Simulation summary

compound  symmetry  case  experimental value  functional  remark  result
calcite-type zinc carbonate  -  (11-20) plane strained biaxially by -2%  ZnCO3 (R-3c): thermal conductivity = 3.31 W/(m K) (polycrystal, 99% dense, 308 K, measured on a machined disk), thermal conductivity = 3.47 W/(m K) (polycrystal, 308 K, Birch-type apparatus on machined disks); unstrained ZnCO3 (smithsonite, R-3c): thermal conductivity = 2.56 W/(m K) (298 K)  r2SCAN meta-GGA  -  frequency of the lowest Γ-point optical mode (negative values denote imaginary frequencies) 147.6 1/cm; κl,avg (300 K) 6.396 W/(m·K); lattice thermal conductivity κ⊥ (normal to c) at 300 K 6.324 W/(m·K); c-axis κ_lat at 300 K 6.539 W/(m·K); average κL at 300 K (isotopically pure) 6.507 W/(m·K)
ordered Al0.4In0.2Ga0.4As  #8  +2.4% equibiaxial strain in (010), other strain components zero  -  DD-PBE0  -  computed direct band gap 0.761 eV
ordered In0.5Al0.5Bi  #122  -  -  HSE06 hybrid DFT  -  formation energy 0.0 eV atom⁻¹
YAgTe2  #19  -  -  GGA-PBEsol  without LO-TO splitting  highest phonon wavenumber at q = 0 (without LO–TO splitting) 186 1/cm
ordered Ga0.25Al0.75Sb  #6  -  -  GGA-PBEsol  without LO-TO splitting  highest phonon wavenumber at q = 0 (without LO–TO splitting) 317 1/cm
GeSeSO8  Cm  -  -  r²SCAN+D3(BJ)  doubtful  unit-cell parameter a 9.281 Å; b-axis lattice constant 6.949 Å
MgCd2Sb2  #164  fixed MgCd2As2 cell  -  HSE06 hybrid DFT  -  density of states within about 0.2 eV of the Fermi energy 0.098 states/eV per atom
Pt4Si  I4/m  -  -  GGA-PBEsol  without LO-TO splitting  highest phonon wavenumber at q = 0 (without LO–TO splitting) 322 1/cm
PtCu  #63  -  -  GGA-PBEsol  -  cell volume per atom 13 Å³/atom
CdZnSn  P63mc  -  -  r2SCAN meta-GGA  -  formation energy 0.1 eV atom⁻¹
Tl2SeSO5  #1  -  -  GW (G₀W₀@HSE06)  -  computed band gap Eg 5.3 eV
ordered In0.2Ga0.8P0.6As0.4  #44  -  -  GGA-PBEsol  -  computed band gap Eg 0.9 eV
2H-WTe2  P63/mmc  +0.8% biaxial strain in the (0001) plane  -  HSE06 hybrid DFT  -  computed direct band gap 1.245 eV
MoV2S6  #148  -  -  r²SCAN+rVV10  -  cell volume per atom 17 Å³/atom
ZrTa2NbSi2  #8  -  -  MACE-MPA-0 (machine-learned potential)  without LO-TO splitting  highest phonon wavenumber at q = 0 (without LO–TO splitting) 327 1/cm
ordered Al0.5In0.5P0.25As0.25Sb0.5  #8  -1% [100] uniaxial strain  -  HSE06 hybrid DFT  without LO-TO splitting  highest phonon wavenumber at q = 0 (without LO–TO splitting) 360 1/cm